compound & space group & system & method & remark & result & measured \\
\hline
BaSm2CuO5 & Pnma & - & revPBE+D3 & 4f moments left out & spin moment of Cu 0.55 μB & - \\
calcium iodide & P-3m1 & - & BEEF-vdW & - & lattice constant a 4.588 Å; lattice constant c 7.387 Å & a = 4.48 Å (CdI2 type) \\
tetragonal WSi2 & I4/mmm & - & vdW-DF3-opt2 & - & bulk modulus 221 GPa & bulk modulus = 222 GPa \\
Heusler Mn2VAl & - & - & MS2 & - & lattice constant a 5.788 Å & a = 5.897 Å (L2_1 Heusler, polycrystal, 298 K, annealed, X-ray diffraction) \\
CeOs4P12 & Im-3 & - & revTPSS & - & magnetic moment 0.00 μB/atom & - \\
rock-salt YSb & Fm-3m & - & GGA-PBEsol & - & elastic constant C33 164 GPa; elastic constant C44 23.4 GPa; elastic constant C66 23.4 GPa & - \\
M'-type yttrium tantalate & - & - & GGA-PBEsol & - & lattice constant a 5.101 Å; lattice constant b 5.426 Å; lattice constant c 5.286 Å; cell angle β 96.71 degrees & a = 5.109, c = 5.296 Å (powder, synchrotron X-ray diffraction, on the paper's own axes) \\
antifluorite rubidium oxide & - & - & optB86b-vdW & - & lattice constant a 6.733 Å & a = 6.74 Å (fluorite, X-ray diffraction) \\
scheelite-type calcium molybdate & - & - & revPBE & - & isotropic shear modulus 29.2 GPa; isotropic Young's modulus 75.9 GPa; isotropic Poisson's ratio 0.300; elastic constant C11 114 GPa; elastic constant C12 41.0 GPa; elastic constant C13 41.6 GPa & shear modulus = 39.84 GPa (293 K, Hill average from single-crystal elastic constants), Young's modulus = 103 GPa, Poisson's ratio = 0.286 (tetragonal, single crystal, 298 K, Hill average of single-crystal constants, adiabatic, ultrasonic pulse), C11 = 145 GPa (tetragonal 4/m, single crystal), C12 = 68.61 GPa (single crystal), C13 = 44.6 GPa (single crystal) \\
NaVSi2O6 pyroxene & - & - & HSEsol & - & formation energy -2.85 eV/atom & - \\
L12 scandium trialuminide & - & - & r2SCAN0 & - & elastic constant C33 211 GPa; elastic constant C44 85.7 GPa; elastic constant C66 85.7 GPa & - \\
rhombohedral Sb & R-3m & - & MS2 & - & isotropic shear modulus 33.4 GPa; isotropic Young's modulus 81.4 GPa; isotropic Poisson's ratio 0.220; elastic constant C11 108 GPa; elastic constant C12 26.2 GPa; elastic constant C13 29.6 GPa & shear modulus = 20 GPa (trigonal), Young's modulus = 77.9 GPa (as-cast), Poisson's ratio = 0.33 (rhombohedral, polycrystal, derived from measured elastic moduli), C11 = 99.4 GPa (295 K, quoted from Pace et al.), C12 = 30.9 GPa (single crystal, 298 K), C13 = 29.2 GPa (single crystal, 295 K) \\
fcc nickel & - & - & r2SCAN meta-GGA & - & bulk modulus 219 GPa & bulk modulus = 176 GPa (polycrystal, annealed, commercial purity) \\
melilite-type Sr2CdGe2OS6 & - & using the r²SCAN-relaxed structure & r2SCAN0 & - & calculated least direct gap 4.65 eV & band gap = 3.62 eV (tetragonal) \\
rock-salt palladium hydride & - & - & r2SCAN meta-GGA & - & formation energy -0.06 eV/atom & - \\
PbVO3Cl & Pnma & - & r2SCAN meta-GGA & - & cohesive energy 4.97 eV per atom & - \\
hydrogen trititanate & C2/m & - & r2SCANh & - & volume 11.6 Å³/atom & volume = 11.31 Å³/atom (300 K, diffraction) \\
lanthanum phosphate & P2_1/c & - & DFT-LDA & - & formation energy -3.39 eV/atom & formation enthalpy = -1994 kJ/mol, or -3.445 eV/atom (powder, 298 K, oxide melt solution calorimetry) \\
rubidium tetrachloroaurate & C2/c & - & LAK & - & formation energy -1.23 eV/atom & formation enthalpy = -614 kJ/mol, or -1.06 eV/atom (isoperibol solution calorimetry) \\
ZnAl2O4 spinel & Fd-3m & - & HSE06+D3 & the highest of several & LO phonon at Γ 855 cm⁻¹ & - \\
defect stannite HgIn2Te4 & - & - & r2SCAN+rVV10 & - & bulk modulus 30 GPa & bulk modulus = 29.9 GPa (defect stannite, single crystal, 77 K, ultrasonic) \\
perovskite potassium cobalt fluoride & Pm-3m & - & AM05 & - & bulk modulus 78 GPa & bulk modulus = 79 GPa (from the measured elastic constants of Rousseau et al. 1974) \\
alpha-tantalum hemicarbide & P-3m1 & - & PET-MAD (a learned potential that was trained on r2SCAN), at its own relaxed structure and not DFT's & - & volume 13.8 Å³/atom & volume = 13.77 Å³/atom (293 K, diffraction) \\
helvite (Be3Mn4Si3O12S) & - & - & PBE0 & - & volume 12.3 Å³/atom & volume = 12.14 Å³/atom (diffraction) \\